First-principles data

DFT (LDA) predicts that a neutral H interstitial defect in orthorhombic LaO₄Ta (24 atoms/cell) has a largest shift of a host atom of 0.740 Å.
DFT (r2SCAN) gives ordered Hf₀.₅Ti₀.₅Si₂ (space group Pm) a density of states within about 0.4 eV of the Fermi level of 0.256 states/eV per atom.
DFT (r2SCAN) predicts that a vanadium substitutional on Cr in a sheet of CrGeTe₃ (25% V doping) has an electron affinity of 5.0 eV.
PET-MAD-S 1.6 (machine-learned potential) gives Hf substituting for W in W (space group Im-3m) (1 in 32) a substitution energy of -0.2 eV.
DFT (LDA) gives the (11-20) surface of TiWCN (space group P3m1) (7.2 Å film) a density of states within about 0.2 eV of the Fermi level of 0.562 states/eV per atom.
DFT-PBEsol gives a Cd substitutional on Ga in GaP (space group P3m1) (site fraction 1/18) a lattice constant a of 3.844 Å, a lattice constant c of 6.336 Å, a mean distance from the doped site to its 4 nearest neighbours of 2.483 Å and a change in volume per atom of 1.007 %.
DFT-PBEsol predicts that the neutral Sb vacancy in ordered InP₀.₅Sb₀.₅ (space group P4̄m2) (32 atoms/cell) has a mean outward shift of the defect site's first shell of neighbours of -0.470 Å and a largest shift of a host atom of 0.670 Å.
DFT (r2SCAN) predicts that Al substituting for Sn in SnGe7 (space group Amm2) (1 in 4) has a density of states within about 0.4 eV of the Fermi level of 0.105 states/eV per atom.
DFT-PBE gives NbReSi (space group P-62m) a lattice constant a of 6.873 Å, a lattice constant c of 3.309 Å, a density of 11.30 g/cm³, a mean distance to the nearest neighbour of 2.545 Å and a shortest distance between two atoms of 2.430 Å. Measurements on it find a = 6.719, c = 3.485 Å (hexagonal ZrNiAl-type, 300 K, powder XRD).
DFT-PBEsol predicts that a neutral H interstitial in FeSi-type RuSi (space group P213) (32-atom cell, Si-rich) has a defect formation energy of 0.6 eV.
rev-vdW-DF2 gives Ga2SeS (space group P-6m2) a theoretical widest gap near the Fermi level of 0.981 eV and a theoretical gap between filled and empty levels of 0.981 eV.
DFT (r2SCAN) predicts that AgLiNbO₆Ta (space group R3) has a bulk modulus of 116 GPa.
PET-MAD-S 1.6 (machine-learned potential) predicts that a neutral B interstitial defect in Hg₃Li (space group P6₃/mmc) (Hg-rich chemical potentials, 24 atoms per supercell, biaxial ε_∥ = +1.2% in (0001)) has a defect formation energy of 2.5 eV.
DFT-PBEsol gives SSb₄Se₂Te₃ (space group Cm) an energy of formation of 0.0 eV/atom.
hybrid DFT (HSE06) predicts that Ge₂Si (space group P3m1) has a theoretical widest gap near the Fermi level of 1.068 eV and a theoretical gap between filled and empty levels of 1.068 eV.
RPBE+D3 predicts that the (11-20) surface of wurtzite AlAs (space group P63mc) (10.0 Å film) (remark: doubtful: it includes the strain energy of another functional's geometry) has a surface energy of 0.8 J/m2.